{"formula": "La4O4SSe", "sg": "P2/m", "xc": "LDA", "harmonic mean of the directional hole effective masses [m₀]": 1.199}
{"formula": "InGaO3", "sg": "Cm", "case": "uniaxially strained by +0.8% along [001]", "xc": "PBE", "calculated bandgap energy [eV]": 1.23, "experiment": "unstrained InGaO3 (β-Ga2O3 type, C2/m): band gap = 3.3 eV (approximate)"}
{"formula": "SiC", "sg": "P-6m2", "xc": "PBE", "theoretical density [g/cm3]": 3.646, "average nearest-neighbor distance [angstrom]": 2.095, "cell parameter a [angstrom]": 2.861, "c [angstrom]": 2.575, "minimum pair distance r_min around Si sites [angstrom]": 2.095, "experiment": "SiC (α, P63mc): density = 3.2 g/cm³ (ceramic, sintered)"}
{"formula": "Ti2NbCN2", "sg": "P3m1", "xc": "AM05", "remark": "doubtful: it includes the strain energy of another functional's geometry", "enthalpy of formation [eV atom⁻¹]": -1.37}
{"formula": "SnGeSi2O8", "sg": "Pmmm", "case": "+3% biaxial strain in the (001) plane", "xc": "PET-MAD-S 1.6 (machine-learned potential)", "strain energy E_s [meV per atom]": 35.22, "average in-plane normal stress (+ tensile, − compressive) [GPa]": 18.96}
{"formula": "In2Ga3P2As3", "sg": "Cm", "xc": "MACE-MPA-0 (machine-learned potential)", "volume [Å³ per atom]": 24.8}
{"formula": "Ge2SSe", "sg": "Pmn21", "case": "-0.5% uniaxial strain along [100]", "xc": "rev-vdW-DF2", "cell parameter a [angstrom]": 3.773, "lattice parameter b [angstrom]": 10.82, "c [angstrom]": 4.363, "theoretical density [g/cm3]": 4.778, "average nearest-neighbor distance [angstrom]": 2.511, "shortest S–neighbor distance in the first coordination shell [angstrom]": 2.444}
{"formula": "HfZrNbN3", "sg": "I4mm", "xc": "PBEsol", "volume [Å³ per atom]": 11.2}
{"formula": "Fe2CoAu", "sg": "P4/mmm", "case": "(110)-plane biaxial strain: -4.5%", "xc": "PBE", "cell parameter a [angstrom]": 3.064, "theoretical density [g/cm3]": 12.15, "average nearest-neighbor distance [angstrom]": 2.406, "shortest Au–neighbor distance in the first coordination shell [angstrom]": 2.575, "maximum distance from Au to its first-shell neighbors [angstrom]": 3.064, "relative change in the (110) interplanar spacing [%]": 3.198}
{"formula": "columbite TiO2", "case": "uniaxially strained by -0.8% along [001]", "xc": "GFN1-xTB (tight binding)", "remark": "doubtful", "average electron effective mass [m₀]": 4.50, "experiment": "unstrained TiO2 (anatase, I41/amd): electron mass = 1 m_e (approximate)"}
{"formula": "D019 V3Sn", "xc": "PW91", "DOS near E_F (about ±0.2 eV) [states/eV per atom]": 1.296}
{"formula": "α-Si3N4", "xc": "PET-OMAD-S (machine-learned potential)", "enthalpy of formation [eV atom⁻¹]": -1.26, "experiment": "formation enthalpy = -828.7 kJ/mol (powder, 298.15 K, fluorine combustion calorimetry)"}